DFT results

PBEsol gives Ta5VPdAu [Pmm2] (1 + 1 superlattice) a cell volume per atom of 16.6 Å^3/atom. HSE06 predicts that Y2CrFeIn [#47] (1 + 1 superlattice) has a cell volume per atom of 21.0 Å^3/atom. SevenNet-l3i5 (machine-learned potential) gives BaInSnH [#156] a cell volume per atom of 27.6 Å^3/atom. PET-OMat-S (machine-learned potential) gives Mg4ZnHgAs4 [#156] (1 + 1 superlattice) a cell volume per atom of 21.4 Å^3/atom. r²SCAN predicts that NiPdB [#127] (1 + 1 superlattice) has a cell volume per atom of 10.2 Å^3/atom. r²SCAN predicts that Sc4RuCuAgGa [R3m] (1 + 1 superlattice) has a cell volume per atom of 18.0 Å^3/atom. PBEsol predicts that Ta5V5Cu2 [Pmmm] (1 + 1 superlattice) has a cell volume per atom of 14.9 Å^3/atom. MACE-MPA-0 (machine-learned potential) gives PtSnO [#29] a cell volume per atom of 16.6 Å^3/atom. BEEF-vdW gives NaCuMnTe2 [#156] a cell volume per atom of 26.5 Å^3/atom. HSE06 gives Nb2Mo5W5 [#13] (2 + 2 superlattice) a cell volume per atom of 15.9 Å^3/atom. SevenNet-l3i5 (machine-learned potential) gives Fe2CuCo2NiCdGa [#25] (3 + 3 superlattice) a cell volume per atom of 12.7 Å^3/atom. Measurements on BaTiO3 (R3m) find a volume of 12.84 Å³/atom (diffraction). r²SCAN gives rhombohedral BaTiO3 a cell volume per atom of 13.0 Å^3/atom. LDA gives FePtNiCu [I-4m2] a cell volume per atom of 11.8 Å^3/atom. HSE06 predicts that Ca4Pt4ZnCd [#59] (2 + 2 superlattice) has a cell volume per atom of 21.9 Å^3/atom. PBEsol predicts that NiAuAg2 [R3m] has a cell volume per atom of 15.2 Å^3/atom. PBEsol predicts that Hf2GaC [#166] has a cell volume per atom of 15.8 Å^3/atom.